{"compound": "Pt3Sn4 (110) surface", "space_group": "No. 12", "system": "thickness t = 8.0 Å", "method": "HSE06", "E_vac − E_F [eV]": 4.6}
{"compound": "Hf4Nb2C3N3", "space_group": "P2/m", "system": "neutral Nb vacancy (next to 4 C and 2 N), 24-atom cell", "method": "PBEsol+DMFT", "largest long-lived d-shell local moment in the paramagnetic state [μ_B]": 0.094, "maximum equal-time d-shell moment [μ_B]": 1.635}
{"compound": "ZrSnS4", "system": "neutral point defect Sn_{Zr} in a sheet, 36-atom supercell", "method": "r2SCAN", "EA [eV]": 5.5}
{"compound": "Hf2Cu2GeSiBiSb", "space_group": "I212121", "method": "r2SCAN", "ΔE_f [eV atom⁻¹]": -0.2}
{"compound": "ordered Ta0.875Nb0.125C", "space_group": "No. 10", "system": "point defect B_{C} (site 4 of 4), on 1 of 16 sublattice sites", "method": "HSE06", "energy of substitution [eV]": 0.0}
{"compound": "SrLa2Sn2", "space_group": "P4/mbm", "system": "In substituting for Sn, 1 in 12", "method": "MACE-MPA-0 (machine-learned potential)", "energy of substitution [eV]": 0.7}
{"compound": "ordered LaIn0.25Ga0.75 (11-20) surface", "space_group": "No. 166", "system": "thickness t = 8.0 Å", "method": "HSE06", "calculated bandgap [eV]": 0.0}
{"compound": "ordered Cs0.5Rb0.5CdSb0.25As0.75", "space_group": "No. 107", "method": "MACE-MPA-0 (machine-learned potential)", "incompressibility [GPa]": 18}
{"compound": "Ir3RhAl4", "space_group": "No. 139", "system": "point defect Pb_{Al}, on 1 of 16 sublattice sites", "method": "r2SCAN+SOC", "remark": "doubtful: it includes the strain energy of another functional's geometry", "energy of substitution [eV]": 4.8}
{"compound": "RuRh7Pt4", "space_group": "No. 164", "system": "point defect Au_{Rh} (site 4 of 4), dopant: Au, 14.3%", "method": "HSE06", "density of states N(E) averaged over approximately E_F ± 0.4 eV [states/eV per atom]": 0.951}
{"compound": "AgZn2GaSe4", "space_group": "Pm", "system": "Co substituting for Ga, 1 in 4", "method": "PBEsol", "remark": "doubtful: the moment doesn't fit the electron count, so bands are partly filled on this k-mesh", "M_tot per cell [μ_B]": 2.899, "largest local spin magnetic moment μ_spin [μ_B]": 2.045}
{"compound": "La3FeAu (010) surface", "space_group": "No. 12", "system": "thickness t = 5.7 Å", "method": "PBEsol", "surface energy σ [J m-2]": 0.8}
{"compound": "Ti4GaC2S", "space_group": "P-6m2", "system": "(11-20) surface, 7.8 Å film", "method": "LDA", "E_vac − E_F [eV]": 3.5}
{"compound": "Ba2SrRuO6", "space_group": "No. 148", "system": "point defect N_{O}, on 1 of 24 sublattice sites", "method": "PBEsol", "remark": "not the ground state; doubtful", "density of states N(E) averaged over approximately E_F ± 0.4 eV [states/eV per atom]": 0.362, "spin polarization near the Fermi level [%]": 23.90, "M_tot per cell [μ_B]": 2.522, "largest local spin magnetic moment μ_spin [μ_B]": 1.006}
{"compound": "TiCu2", "space_group": "No. 227", "system": "point defect Sc_{Ti}, on 1 of 8 sublattice sites", "method": "PBEsol", "density of states N(E) averaged over approximately E_F ± 0.4 eV [states/eV per atom]": 1.125, "spin polarization near the Fermi level [%]": 31.22, "M_tot per cell [μ_B]": 11.27, "largest local spin magnetic moment μ_spin [μ_B]": 1.199}
{"compound": "BiIn2Sb3Te9", "space_group": "No. 8", "system": "two-dimensional structure, number of layers: 2", "method": "HSE06+D3", "mean distance to the closest neighbouring atom [angstrom]": 2.964, "height difference Δz between the highest and lowest atoms [angstrom]": 17.67, "average interlayer spacing [angstrom]": 10.32}
{"compound": "CrB-type manganese monoboride (100) surface", "system": "thickness t = 4.4 Å", "method": "HSE06", "E_vac − E_F [eV]": 3.8}
{"compound": "KO3Br", "space_group": "No. 160", "method": "PET-MAD-S 1.6+D3(BJ) (machine-learned potential)", "atomic volume [Å3/atom]": 17, "experiment": "volume 16.95 Å³/atom (diffraction)"}
{"compound": "orthorhombic perovskite lanthanum gallate", "method": "HSE06", "unit-cell parameter a [angstrom]": 5.507, "b lattice parameter [angstrom]": 7.780, "unit-cell parameter c [angstrom]": 5.505, "experiment": "a = 3.875 Å (perovskite, on the paper's own axes)"}
{"compound": "Mo2V2S7Se", "space_group": "P3m1", "system": "neutral S vacancy (site 6 of 7), 36-atom cell, from the pure elements", "method": "MACE-MPA-0 (machine-learned potential)", "remark": "doubtful: it includes the strain energy of another functional's geometry", "E_form [eV]": 2.2}
{"compound": "TiSi2", "space_group": "P3212", "system": "Ge substituting for Ti, 1 in 9", "method": "PBEsol", "energy of substitution [eV]": 3.8}
{"compound": "LaBi2Sb2", "space_group": "No. 63", "method": "LDA", "atomic volume [Å3/atom]": 29}
{"compound": "Rh2O3(II)-type gallium(III) oxide (010) surface", "system": "thickness t = 5.0 Å", "method": "HSEsol", "calculated bandgap [eV]": 2.9, "experiment": "bulk Ga2O3 (β, C2/m): optical gap 4.55 eV (single crystal, (010) face, UV transmission)"}
{"compound": "HfPtSe2Te2", "system": "sheet", "method": "r2SCAN", "remark": "doubtful", "ionization potential (IP) [eV]": 5.1}
{"compound": "Mn2Rh3Sb", "space_group": "No. 164", "system": "point defect Fe_{Mn}, on 1 of 12 sublattice sites", "method": "PBEsol", "density of states N(E) averaged over approximately E_F ± 0.4 eV [states/eV per atom]": 0.710, "spin polarization near the Fermi level [%]": -23.61, "M_tot per cell [μ_B]": 54.95, "largest local spin magnetic moment μ_spin [μ_B]": 3.824}
{"compound": "Nb3Au", "space_group": "Pm-3n", "method": "r2SCAN", "unit-cell parameter a [angstrom]": 5.217, "experiment": "a = 5.203 Å"}
{"compound": "R-phase BFO", "system": "point defect Cl_{O}, on 1 of 18 sublattice sites", "method": "r2SCAN", "remark": "doubtful: it includes the strain energy of another functional's geometry", "energy of substitution [eV]": 2.4}
{"compound": "MgScNi", "space_group": "No. 63", "method": "r2SCAN+rVV10", "ΔE_f [eV atom⁻¹]": -0.3}
{"compound": "Sc2Pd2Ga (001) surface", "space_group": "No. 71", "system": "thickness t = 11.5 Å", "method": "r2SCAN", "density of states N(E) averaged over approximately E_F ± 0.2 eV [states/eV per atom]": 0.601}
{"compound": "V2GaC", "space_group": "P63/mmc", "system": "(11-20) surface, 5.8 Å film", "method": "r2SCAN+SOC", "remark": "doubtful: it includes the strain energy of another functional's geometry", "surface energy σ [J m-2]": 2.7}
{"compound": "ordered Sn0.4Si0.1Ge0.5", "space_group": "No. 8", "system": "point defect In_{Sn} (site 2 of 4), on 1 of 12 sublattice sites", "method": "PBEsol", "energy of substitution [eV]": 0.2}
{"compound": "FrAgSnF6", "space_group": "P312", "method": "PET-MAD-S 1.6+D3(BJ) (machine-learned potential)", "atomic volume [Å3/atom]": 22}